We ran GGA-PBEsol on 15R-ZnS (R3m) (-4.5% uniaxial strain along [1-100], other dimensions held) (remark: without LO-TO splitting) and found that its highest phonon wavenumber at q = 0 (without LO–TO splitting) is 357 cm-1. In the lab, unstrained ZnS (F-43m) shows a highest zone-centre phonon of 277 cm⁻¹ (Raman scattering at room temperature).
When TiSnO₄ (I4̄m2) is calculated with mBEEF, the calculated smallest direct gap is 3.167 eV.
We ran GGA-PBEsol on ZrWMo (I4mm) and found that its C13 is 124.8 GPa, its C33 is 312.4 GPa, its C44 is 82.88 GPa, its ħω_p (directional average) is 6.027 eV, its intraband plasma frequency ωp (E ∥ ab) is 6.651 eV and its ħω_p,c is 4.529 eV.
We ran PBE0-1/3 on zinc oxide (ZnO) (F4̄3m) and found that its calculated Eg is 3.88 eV. Experiment gives it a band gap of 3.27 eV (zinc blende).